We ran N12 on Ge1 Hf2 S4 Se2 (Cm) (remark: doubtful) and found that its mean clamped-ion dielectric constant is 10.35 and its polarization-averaged long-wavelength refractive index is 3.217.
When Mg2CdZnTe4 (I-4) is calculated with DFT-r2SCAN, the average volume per atom is 32.8 Å³ per atom.
When B1 Mg1 N2 Na1 (I-4m2) is calculated with OFR2, the hole effective mass (harmonic mean over directions) is 1.430 m0.
When Al1 B2 N2 P1 (I-4m2) (-1.5% [110] uniaxial strain) is calculated with PET-OMAD-S+D3(BJ) (machine-learned potential), the average volume per atom is 9.1 Å³ per atom.
When Al3GaP4 (Amm2) is calculated with DFT-r2SCAN, the average volume per atom is 21.5 Å³ per atom.
We ran rVV10 on GeSe2 (R-3m) (remark: without LO-TO splitting) and found that its maximum zone-center phonon frequency (no LO-TO splitting) is 245 1/cm.
We ran rVV10 on PtTeSe4 (C2/m) (remark: without LO-TO splitting) and found that its maximum zone-center phonon frequency (no LO-TO splitting) is 201 1/cm.
When Ti3MoSi2 (P-3m1) is calculated with HISS, the density of states N(E) averaged over approximately EF ± 0.2 eV is 0.448 states/eV per atom.
When Al1 Ga1 Ni2 (P4/mmm) is calculated with DFT-r2SCAN (remark: without LO-TO splitting), the maximum zone-center phonon frequency (no LO-TO splitting) is 328 1/cm.
We ran DFT-r2SCAN on Ag1 Ga1 Zr4 (I422) and found that its phonon resistivity ρph perpendicular to c at room temperature is 167.8 μΩ-cm, its ρph(300 K) along c is 58.49 μΩ-cm, its electron-phonon coupling constant λ is 0.586 and its mean free path of electrons at room temperature is 2.510 nm.
We ran r2SCAN-L on Al2Ir (Pmmm) and found that its density of states N(E) averaged over approximately EF ± 0.2 eV is 0.322 states/eV per atom.
When Al3 In1 Sb4 (Pmm2) is calculated with r2SCAN+D3(BJ)-ATM, the ε(0) is 12.5.
We ran SCAN+rVV10 on Cs4OBrI (I4mm) and found that its theoretical band gap is 0.97 eV.
When C2 Hf3 N2 Nb1 (P-6m2) is calculated with SevenNet-l3i5 (machine-learned potential), the lowest ω_opt(Γ) (< 0 if imaginary) is 87.07 1/cm.
When Al1 K1 Se1 Te1 (I2_12_12_1) is calculated with DFT-PBEsol (remark: without LO-TO splitting), the maximum zone-center phonon frequency (no LO-TO splitting) is 370 1/cm.
We ran MGGAC on Ir1 P1 Ti1 (F-43m) and found that its hole effective mass (harmonic mean over directions) is 0.505 m0.
We ran PET-MAD-S 1.6 (machine-learned potential) on Ga2Al2PAs3 (P3m1) and found that its formation energy from the elements is -0.54 eV/atom.
We ran DFT-r2SCAN on In1 Mg3 Zn2 (P4/mmm) and found that its average volume per atom is 19.2 Å³ per atom.
We ran DFT-r2SCAN on Al1 C1 Ti2 (R-3m) and found that its density of states N(E) averaged over approximately EF ± 0.2 eV is 0.326 states/eV per atom, its average electron speed at the Fermi level is 4.535 10⁵ m/s, its directionally averaged bare plasma frequency is 3.751 eV, its Drude plasma frequency for light polarized in the basal plane is 4.373 eV, its intraband plasma energy for polarisation parallel to the c axis is 1.991 eV and its bulk resistivity × MFP, directional mean is 17.42 10⁻¹⁶ Ω m².
We ran DFT (LDA) on AgGaSe2 (silver gallium selenide) (P4_2/m) and found that its average volume per atom is 27.1 Å³ per atom. When AgGaSe2 (I-42d) is measured, the volume is 24.26 Å³/atom (diffraction).
We ran DFT-r2SCAN on Co1 Pd1 Sn2 (P-3m1) (using the CoCuSn2 cell parameters) and found that its average distance from each atom to its closest neighbor is 2.555 Å and its average nearest-neighbor distance at the 8-coordinate Pd site is 2.661 Å.
When IrRhZnAl (F-43m) (-2.4% biaxial strain in the (110) plane, other dimensions held) is calculated with SevenNet-l3i5 (machine-learned potential), the elastic strain energy is 24.27 meV per atom and the direction-averaged in-plane stress σip (positive for tension) is -12.71 GPa.
When Al2 Bi3 Ga2 P1 (Amm2) is calculated with DFT-r2SCAN (remark: without LO-TO splitting), the maximum zone-center phonon frequency (no LO-TO splitting) is 366 1/cm.
When Ca1 La2 Mg1 (P4/mmm) is calculated with DFT (LDA), the density of states N(E) averaged over approximately EF ± 0.2 eV is 0.969 states/eV per atom and the average electron speed at the Fermi level is 2.804 10⁵ m/s.
When ZrSe3 (zirconium triselenide) (P2_1/m) is calculated with HSE06+D3(BJ), the lowest ω_opt(Γ) (< 0 if imaginary) is 50.27 1/cm.
When ZnZr6Sn (P-6m2) is calculated with PET-OMAD-S (machine-learned potential) (remark: without LO-TO splitting), the maximum zone-center phonon frequency (no LO-TO splitting) is 210 1/cm.
We ran DFT-r2SCAN on Mg1 S1 Se1 Zn1 (Pmm2) (at 2 GPa) and found that its average volume per atom is 22.0 Å³ per atom.
When Ga1 In3 S2 Se2 (R3m) (ε_biax = -1% in the (0001) plane) is calculated with rev-vdW-DF2, the elastic strain energy is 1.616 meV per atom and the direction-averaged in-plane stress σip (positive for tension) is -0.914 GPa.
We ran RPA@r2SCAN on Ba1 H6 Ir1 Li1 (F-43m) and found that its formation energy from the elements is -0.49 eV/atom.
When Ag1 Al4 (I4/mmm) is calculated with EAM (force field), the average volume per atom is 16.6 Å³ per atom.
When Al1 Ga1 O2 S2 Zn1 (C2) (ε_biax = -2% in the (001) plane) is calculated with MACE-MPA-0 (machine-learned potential), the elastic strain energy is 7.056 meV per atom and the direction-averaged in-plane stress σip (positive for tension) is -3.499 GPa.
When In2 N1 Ti2 (R-3m) is calculated with DFT-HSE06, the lowest ω_opt(Γ) (< 0 if imaginary) is 56.31 1/cm.